Simulation summary

Experiment gives PdSe2 (puckered pentagonal layered, Pbca) a work function of 4.88 eV (film, 20 layers, Kelvin probe force microscopy). At the PBE level, the (111) surface of PdSe2 (space group Pa-3) (3.7 Å film) shows a work function of 5.1 eV.